Within DFT-PBEsol, BaSrTi2O6 (space group Amm2) (ε_biax = -2.4% in the (001) plane) (remark: without LO-TO splitting) is found to have a highest-frequency Γ mode without LO–TO splitting of 791 cm^-1. Within PET-OMat-S (machine-learned potential), Na2TaNbO6 (space group R3) (ε_biax = +1.5% in the (0001) plane) (remark: without LO-TO splitting) is found to have a highest-frequency Γ mode without LO–TO splitting of 748 cm^-1. Within DFT-PBEsol, a two-dimensional (2D) nanosheet of CuSnO2 (in-plane strain: +0.8%, biaxial) (remark: without LO-TO splitting) is found to have a highest-frequency Γ mode without LO–TO splitting of 554 cm^-1. Within r2SCAN+rVV10, CdMgS2 (space group P3m1) (remark: without LO-TO splitting) is found to have a highest-frequency Γ mode without LO–TO splitting of 335 cm^-1. rutile GeO2 (space group P4_2/mnm) (sheared by +2.25% between the [110] and [001] axes) was studied in DFT-PBEsol (remark: without LO-TO splitting), where its highest-frequency Γ mode without LO–TO splitting equals 818 cm^-1. In the lab, unstrained GeO2 (rutile, P42/mnm) shows a highest zone-centre phonon of 870 cm⁻¹ (B2g Raman). Within DFT-PBE, WC-type MoP (remark: without LO-TO splitting) is found to have a highest-frequency Γ mode without LO–TO splitting of 398 cm^-1. In experiments on it, the highest zone-centre phonon is 409 cm⁻¹ (single crystal, Raman at room temperature). B2 VRu (space group Pm-3m) (-1% biaxial strain in the (001) plane) was studied in SevenNet-l3i5 (machine-learned potential) (remark: without LO-TO splitting), where its highest-frequency Γ mode without LO–TO splitting equals 58 cm^-1. Within rVV10, CaSe2 (space group I4/mmm) (uniaxially strained by +1% along [001]) (remark: without LO-TO splitting) is found to have a highest-frequency Γ mode without LO–TO splitting of 234 cm^-1. hcp Li (space group P6_3/mmc) (ε_biax = +3.6% in the (11-20) plane) was studied in SevenNet-l3i5 (machine-learned potential) (remark: without LO-TO splitting), where its highest-frequency Γ mode without LO–TO splitting equals 237 cm^-1. Within DFT-PBEsol, AlInO3 (space group P63/mmc) (on the lattice of ScInO3) (remark: without LO-TO splitting) is found to have a highest-frequency Γ mode without LO–TO splitting of 591 cm^-1. CaAuAs (space group P63/mmc) was studied in MACE-MPA-0 (machine-learned potential) (remark: without LO-TO splitting), where its highest-frequency Γ mode without LO–TO splitting equals 182 cm^-1. Within PET-OMat-S (machine-learned potential), ScTlSe2 (space group R-3m) (remark: without LO-TO splitting) is found to have a highest-frequency Γ mode without LO–TO splitting of 251 cm^-1. Within DFT-PBEsol, TaZrW2 (space group P2/m) (remark: without LO-TO splitting) is found to have a highest-frequency Γ mode without LO–TO splitting of 230 cm^-1. Within PBE+D3(BJ), Al2AsP (space group P-4m2) (uniaxially strained by +1.5% along [001]) (remark: without LO-TO splitting) is found to have a highest-frequency Γ mode without LO–TO splitting of 417 cm^-1. sulvanite-type Cu3TaSe4 (+2.4% strain along [111], no Poisson relaxation) was studied in r2SCAN+D3(BJ) (remark: without LO-TO splitting), where its highest-frequency Γ mode without LO–TO splitting equals 280 cm^-1. rock-salt SiC (space group Fm-3m) (+1.2% uniaxial strain along [111]) was studied in PET-OMat-S (machine-learned potential) (remark: without LO-TO splitting), where its highest-frequency Γ mode without LO–TO splitting equals 401 cm^-1. As measured, unstrained SiC (3-layer polytype, F-43m) has a highest zone-centre phonon of 795 cm⁻¹ (Raman). Within TPSS, Al4SbAs3 (space group P-43m) (remark: without LO-TO splitting) is found to have a highest-frequency Γ mode without LO–TO splitting of 383 cm^-1. Within PET-MAD-S 1.6 (machine-learned potential), rock-salt ScBi (space group Fm-3m) (remark: without LO-TO splitting) is found to have a highest-frequency Γ mode without LO–TO splitting of 180 cm^-1. Within PW91, zinc-blende GaN (space group F-43m) (+2.4% biaxial strain in the (110) plane, other dimensions held) (remark: without LO-TO splitting) is found to have a highest-frequency Γ mode without LO–TO splitting of 525 cm^-1. In the lab, unstrained GaN (F-43m) shows a highest zone-centre phonon of 552 cm⁻¹. Within DFT-PBEsol, rock-salt NaBr (ε_biax = -2.4% in the (001) plane) (remark: without LO-TO splitting) is found to have a highest-frequency Γ mode without LO–TO splitting of 165 cm^-1. When NaBr (Fm-3m) is measured, the highest zone-centre phonon is 135 cm⁻¹ (film, far-infrared transmission). AgIn2Sn (space group R3m) was studied in SevenNet-l3i5 (machine-learned potential) (remark: without LO-TO splitting), where its highest-frequency Γ mode without LO–TO splitting equals 130 cm^-1. Within DFT-PBEsol, AgAlAs2P2 (space group C2) (P = 1 GPa) (remark: without LO-TO splitting) is found to have a highest-frequency Γ mode without LO–TO splitting of 402 cm^-1. Within GFN1-xTB (tight binding), 3R-MoSe2 (space group R3m) (ε_biax = +0.75% in the (0001) plane) (remark: doubtful: it relaxed to a cell whose proportions differ from the given one's by over 8%; without LO-TO splitting) is found to have a highest-frequency Γ mode without LO–TO splitting of 287 cm^-1. In experiments on MoSe2 (2H, P63/mmc), the highest zone-centre phonon is 353 cm⁻¹ (few layers, film, 2 layers, 300 K, confocal Raman). Within DFT (LDA), inverse perovskite Sr3NSb (remark: without LO-TO splitting) is found to have a highest-frequency Γ mode without LO–TO splitting of 265 cm^-1.